First-principles data

CdZnSi2O6 (space group R3); GGA-PBE (remark: doubtful); hole mass (harmonic mean over directions): 2.320 m_e
Lu2Ru3Fe3Si4 (space group P2/m); GGA-PBEsol; density: 8.981 g/cm³; mean distance to the nearest neighbour: 2.442 Å; lattice constant a: 5.096 Å; lattice constant b: 7.266 Å; lattice constant c: 5.242 Å; β of the conventional cell: 117.3 °
KMgYN2 (space group P-4m2), at p = 4 GPa; GGA-PBEsol; mean electron effective mass: 0.33 m_e
MgSnO2 (space group P-6m2), with the lattice vectors of MgZnO2; GGA-PBE; calculated band gap: 0.00 eV
TiSnSe2Te2, two-dimensional crystal, with the lattice vectors of HfSnSe2Te2; r²SCAN; density of states within about 0.2 eV of the Fermi level: 0.297 states/eV per atom
Fe4Co5Ni (space group P4/mmm), uniaxial [100] strain of -3%; r²SCAN; density of states within about 0.2 eV of the Fermi level: 0.502 states/eV per atom; spin polarisation near the Fermi level: -46.33 %; largest spin moment on one atom: 2.978 μB; energy relative to the unstrained cell: 6.532 meV/atom; uniaxial stress, positive in tension: -5.677 GPa
GeSi4C4Sn (space group Imm2), (001) plane strained biaxially by +1%; MACE-MPA-0 (machine-learned potential); energy relative to the unstrained cell: 1.731 meV/atom; mean in-plane stress, positive in tension: 2.088 GPa
NiRu (space group P4/mmm); GGA-PBEsol; lowest optical phonon at the zone centre (negative if imaginary): 186.1 cm⁻¹
Au3Cu2Ag3 (space group P-4m2), (001) plane strained biaxially by +1.5%; MACE-MPA-0 (machine-learned potential); volume: 16.7 Å³/atom
BiNbC2 (space group P63mc), at p = 0.5 GPa; HSE06+D3(BJ)-ATM; calculated smallest direct gap: 1.396 eV
Rb2GeS3 (space group C2/m), (100) plane strained biaxially by -1%; GGA-PBE; volume: 31.8 Å³/atom; vs observed: unstrained Rb2GeS3 (C2/m): volume = 30.40 Å³/atom (296 K, diffraction)
WMo3S4Se4 (space group Pm); GFN1-xTB (tight binding) (remark: doubtful: it relaxed to a cell whose proportions differ from the given one's by over 8%); hole mass (harmonic mean over directions): 0.980 m_e
Ti2STe2Se, sheet, +1% biaxial strain in its plane; revPBE; work function: 4.88 eV
Mg2HfGeO6 (space group R3), at p = 4 GPa; HSE; calculated band gap: 6.42 eV
WMoS2Te2 (space group P3m1), (0001) plane strained biaxially by -1.5%; PBE+D3(BJ); lattice constant a: 3.270 Å; lattice constant c: 13.03 Å; density: 8.242 g/cm³; mean distance to the nearest neighbour: 2.510 Å; shortest distance from Mo to its first shell of neighbours: 2.408 Å; longest distance from Mo to its first shell of neighbours: 2.702 Å
YAl3O6 (space group C2/m), (001) plane strained biaxially by -1.5%; revPBE; calculated band gap: 4.71 eV
CoNi4Al5 (space group P4/mmm); PET-MAD-S 1.6 (machine-learned potential); volume: 11.6 Å³/atom
TiTa (space group Cmmm), uniaxial [100] strain of -2.4%; revPBE; density of states at the Fermi level: 1.782 states/eV per atom; mean Fermi velocity: 3.542 10⁵ m/s; energy relative to the unstrained cell: 2.164 meV/atom; uniaxial stress, positive in tension: -1.657 GPa
Ta (space group Im-3m); rev-vdW-DF2; density of states within about 0.2 eV of the Fermi level: 1.330 states/eV per atom; mean Fermi velocity: 6.009 10⁵ m/s
Fe (iron) (space group Fm-3m); SevenNet-l3i5 (machine-learned potential); bulk modulus: 123 GPa; vs observed: Fe (Im-3m): bulk modulus = 160 GPa (approximate value)
wurtzite boron phosphide, at p = 2.5 GPa; PET-MAD-S 1.6 (machine-learned potential); volume: 11.5 Å³/atom; vs observed: BP (F-43m) at ambient pressure: volume = 11.77 Å³/atom (diffraction)
VAu4 (space group I4/m), +2.4% biaxial strain in the (110) plane; GGA-PBE; density of states within about 0.2 eV of the Fermi level: 0.917 states/eV per atom; spin polarisation near the Fermi level: 63.88 %; largest spin moment on one atom: 1.956 μB; mean in-plane stress, positive in tension: 3.389 GPa; vs observed: unstrained VAu4 (I4/m): ordered moment = 1 μB (for V, pulsed-field magnetization)
CoRu3GeSi3 (space group Pm); GGA-PBEsol; mean distance from the Ru site to its 10 nearest neighbours: 2.628 Å
B4N3Sb (space group Cm); PET-OMat-S (machine-learned potential); volume: 11.1 Å³/atom
fluorite-type platinum dialuminide; PET-OMat-S (machine-learned potential); volume: 17.6 Å³/atom; vs observed: volume = 17.20 Å³/atom (diffraction)
CoSi (cobalt monosilicide) (space group F-43m); GGA-PBEsol; formation energy: 0.38 eV/atom; vs observed: CoSi (P213): formation enthalpy = -100.8 kJ/mol, or -0.5224 eV/atom (298 K)
TiMo (space group Cmmm), (001) plane strained biaxially by -1%; SCAN; density of states within about 0.2 eV of the Fermi level: 1.196 states/eV per atom; mean Fermi velocity: 4.425 10⁵ m/s
Ti2NbCN2 (space group Amm2), +1% biaxial strain in the (100) plane, other dimensions held; r²SCAN; mean distance to the nearest neighbour: 2.153 Å; shortest distance from C to its first shell of neighbours: 2.150 Å; longest distance from C to its first shell of neighbours: 2.197 Å
MnAu2 (space group I4/mmm), at p = 10 GPa; GGA-PBE; lattice constant a: 3.315 Å; lattice constant c: 8.631 Å; density: 15.72 g/cm³; mean distance to the nearest neighbour: 2.722 Å; shortest distance from Mn to its first shell of neighbours: 2.722 Å; longest distance from Mn to its first shell of neighbours: 2.931 Å; vs observed: MnAu2 (body-centred tetragonal, I4/mmm) at ambient pressure: a = 3.363 Å (powder, Debye-Scherrer X-ray diffraction), density = 15.33 g/cm³ (powder, Debye-Scherrer X-ray diffraction)
Ge4N4SO (space group Cm); HSE; calculated smallest direct gap: 3.812 eV
Li2NbBiO6 (space group R-3); HSE06@PBE; calculated smallest direct gap: 3.278 eV
Hf4TiC2N3 (space group R3m), uniaxial [0001] strain of +1.5%; PET-MAD-S 1.6 (machine-learned potential); energy relative to the unstrained cell: 2.740 meV/atom; uniaxial stress, positive in tension: 5.124 GPa